Calculations on Sr₆Y₂Al₄O₁₅ (C2) with r²SCAN yield a calculated E_P at the smallest direct gap of 0.31 eV. With r2SCAN+rVV10, we obtain for Cr₅S₈ (C2/m) a ρ_calc of 3.87 g/cm³, a decomposition energy ΔE_d (compound minus competing phases) of 27 meV/atom, a cohesive energy per atom of 4.32 eV per atom and a density of states at the Fermi level of 0.19 per eV per atom. Calculations on CaBiTaO₅ (P2₁/c) with r2SCANh yield a ΔE_f of -2.64 eV per atom. Calculations on CuZn2AlS4 (I-42m) with phonons at Γ and the response to a field (r2SCAN) yield a static relative permittivity supplied to AMSET of 8.3 and an effective POP energy of 43 meV. With r2SCAN+rVV10, we obtain for BiInO₂ (001) (P2₁/m) (remark: perhaps lowered by a distortion) a surface energy γ of 0.80 J/m2. Calculations on scheelite-type hafnium germanate with r2SCAN+rVV10 yield a LTC in the direction of easiest heat flow at 300 K from the phonon Boltzmann equation at the r2SCAN level of 14.58 W/m-K. Calculations on BaCu2SnS4 (P3121) with r2SCAN0 yield a net magnetic moment μ of 0.00 μ_B/atom. With r²SCAN, we obtain for LuGe₂ (Cmcm) an rms Fermi velocity of 8.15 10⁵ m/s, a plasma frequency ω_p along a of 5.91 eV, a ħω_p,b of 3.91 eV and a plasma energy along the c direction of 6.92 eV. With DD-RSH-CAM with spin-orbit coupling, we obtain for melilite-type Y₂Be₂SiO₇ a calculated band gap E_g of 8.71 eV. With r²SCAN, we obtain for RbLuMgS₃ (Cmcm) a shear elastic modulus of 18 GPa and a Young's modulus of 45 GPa. With HSE06, we obtain for Sr₃Ga₂Ge₄O₁₄ (strontium gallogermanate) (C2) a calculated direct band gap of 4.92 eV, a calculated E_gap with SO coupling of 4.87 eV, a ρ_calc of 5.04 g/cm³ and a decomposition energy ΔE_d (compound minus competing phases) of -3 meV/atom. With r²SCAN, we obtain for RhPtZn₃Sn₂ (P6₃/mmc) a bulk modulus of 125 GPa. Calculations on Cd2SnGeP4 (I-4) with DD-RSH-CAM with spin-orbit coupling yield a calculated band gap E_g of 1.42 eV. Calculations on Cd2ZnS3 (Cmc21) (temperature: 300) with r2SCAN+rVV10 yield a c-axis phonon thermal conductivity κ_ph at T = 300 K (Boltzmann transport equation, r²SCAN meta-GGA) of 8.14 W/m-K. Calculations on NiGaGe (F4̄3m) with r²SCAN yield a bulk modulus of 120 GPa. Calculations on Ca₂La₂O₅ (Cmce) with r2SCAN with the gap of HSE06, with independent particles yield a largest principal value of the long-wavelength refractive index n_∞ of 2.02 and a Wemple–DiDomenico oscillator energy of 9.5 eV. With vdW-DF-cx, we obtain for Sn₅Se₆ (R3̄m) a ΔE_f of -0.41 eV per atom. With r²SCAN, we obtain for Y₃Zr₂N₄ (C2/m) an electrical resistivity due to phonon scattering at 300 K in the direction of highest conductivity (r²SCAN plus any spin-orbit coupling correction) of 43.32 μΩ·cm. Calculations on Sr₄Ta₂₅O₄₀ (001) (P2/m) with r²SCAN yield a surface energy γ of 0.83 J/m2. Calculations on Ag₂GeSeS₂ (Cc) with r²SCAN yield a calculated band gap E_g of 0.71 eV. Calculations on Sn₂Te₃ (R3̄m) with r2SCAN+rVV10 yield a Λ at κ_cum/κ_L = 0.5 (r2SCAN phonon BTE, 300 K) of 15.4 nm and a 4ph scattering rate Γ_4ph normalised by the total rate for heat-carrying modes at 300 K (BTE with r2SCAN force constants) of 7.8 %. With r2SCAN+rVV10, we obtain for EuGe2-type calcium disilicide (101̄1) a surface energy γ of 0.92 J/m2. Calculations on ZnInPS (R3m) with strained cells' levels (r2SCAN, without spin-orbit coupling) yield a hole deformation potential Ξ_h of 3.0 eV. With r²SCAN, we obtain for Ti₅Sn₃O (101̄2) (P6₃/mcm) an electron work function of 4.16 eV. Calculations on chalcopyrite copper thiogallate with Boltzmann equation in r2SCAN yield an off-diagonal fraction κ_OD/κ_L at 300 K (BTE, r2SCAN) of 1.52 %, a max-to-min anisotropy ratio of the phonon thermal conductivity at 300 K from r²SCAN BTE calculations of 1.13, a minimum over directions of the lattice thermal conductivity κ_l at 300 K from r2SCAN Boltzmann transport of 10.66 W/m-K, a mean fractional phonon linewidth at T = 300 K from r²SCAN Boltzmann transport calculations of 2.78 % and a mean κ_lat at T = 300 K obtained by solving the phonon Boltzmann equation with r2SCAN force constants of 11.11 W/m-K. As measured, it has a thermal conductivity of 9.3 W/(m K) (295 K). Calculations on AlSbO₃ (0001) (R3̄) with r2SCAN+rVV10 yield a valence band maximum below the vacuum level of 5.39 eV. With r²SCAN, we obtain for Mg₂Zn₃TeS₄ (I4̄m2) a LTC in the direction of easiest heat flow at 300 K from the phonon Boltzmann equation at the r2SCAN level of 8.87 W/m-K. Calculations on GdVO3 (Pnma) with r²SCAN yield a calculated band gap E_g of 0.40 eV. With rev-vdW-DF2, we obtain for Ba₃Cu₃Si₂ (Cmcm) a ρ_calc of 5.19 g/cm³, a decomposition energy ΔE_d (compound minus competing phases) of 61 meV/atom and a density of states at the Fermi level of 0.67 per eV per atom. With r2SCAN, on the structure from HSEsol, of the electrons alone, at long wavelengths, we obtain for Tl₂CdGeTe₄ (I4̄2m) a n (r²SCAN) of 3.473 and a birefringence Δn (r2SCAN) of 0.080. With r2SCAN+rVV10, we obtain for ZnIn₂GeN₄ (I4̄2m) a LTC in the direction of easiest heat flow at 300 K from the phonon Boltzmann equation at the r2SCAN level of 41.93 W/m-K. With r²SCAN, we obtain for As₂S₂O₉ (P2₁/c) a bulk modulus of 11 GPa.